Calculated properties

With r2SCAN, we obtain for InCoY2C (space group P4/mmm, tetragonal) a plasma frequency of 2.59 eV, a r.m.s. Fermi speed of 3.04 ×10⁵ m/s, a resistivity–mean free path product (ρλ) of 25.5 ×10⁻¹⁶ Ω m², a smallest intraband plasma frequency of 2.47 eV, a highest plasma frequency ωp in any direction of 2.64 eV and an electrical resistivity times electron mean free path (ρ·λ) for transport along the best axis of 24.9 ×10⁻¹⁶ Ω m².

With HSE06, we obtain for Y4TeSe3 (space group P63/mmc, hexagonal) a calculated energy band gap of 0.00 eV.

Calculations on Al4Fe9La6As (space group I4/mcm, tetragonal) with r2SCAN yield an enthalpy of formation of -0.32 eV atom⁻¹.

In experiments on V2NaO5 (Pmn21), the volume is 12.25 Å³/atom (diffraction). Calculations on V2NaO5 (space group Pmn21, orthorhombic) with r2SCAN+U yield a mean atomic volume of 12.2 Å3/atom.

Calculations on Pt3Co7 (space group C2/m, monoclinic) with r2SCAN yield a first-neighbor distance r(Co–Co) of 2.52 Å and a dNN(Co–Pt) of 2.53 Å.

Calculations on C24H22Cu2I2N4 (space group P-1, triclinic) with r2SCAN+rVV10 yield an elastic constant C24 of 3.7 GPa, an elastic constant C25 of 0.8 GPa, an elastic constant C26 of 2.1 GPa, an elastic constant C34 of -0.6 GPa, an elastic constant C35 of -4.4 GPa and an elastic constant C36 of 4.7 GPa.

With r2SCAN + SOC, we obtain for InZn2LiS4 (space group I-42m, tetragonal) a r²SCAN bandgap including SOC of 2.60 eV.

Calculations on RuBiTe (space group P21/c, monoclinic) with r2SCAN yield an elastic constant C46 of -20.1 GPa.

Calculations on Heusler AlMnAu2 with r2SCAN yield a plasma frequency of 7.69 eV, a r.m.s. Fermi speed of 10.1 ×10⁵ m/s, a resistivity–mean free path product (ρλ) of 9.07 ×10⁻¹⁶ Ω m² and a degree of spin polarization of the current of 29 %.

With r2SCAN+rVV10, we obtain for 121Sb Mössbauer spectroscopy of Li3SbSe4 (space group I-42m, tetragonal) a δ(Sb) relative to InSb of 1.48 mm/s, a nuclear quadrupole coupling constant of antimony of -0.19 mm/s, a main component Vzz of the EFG tensor at Sb of 0.44 ×10²¹ V/m² and a Sb quadrupolar asymmetry parameter ηQ of 0.00.

With HSE06, we obtain for SrFeO2Br (space group C2/m) a calculated energy band gap of 3.64 eV.

With r2SCAN, we obtain for RuYCa2O6 (space group P21/c, monoclinic) a mean atomic volume of 12.7 Å3/atom.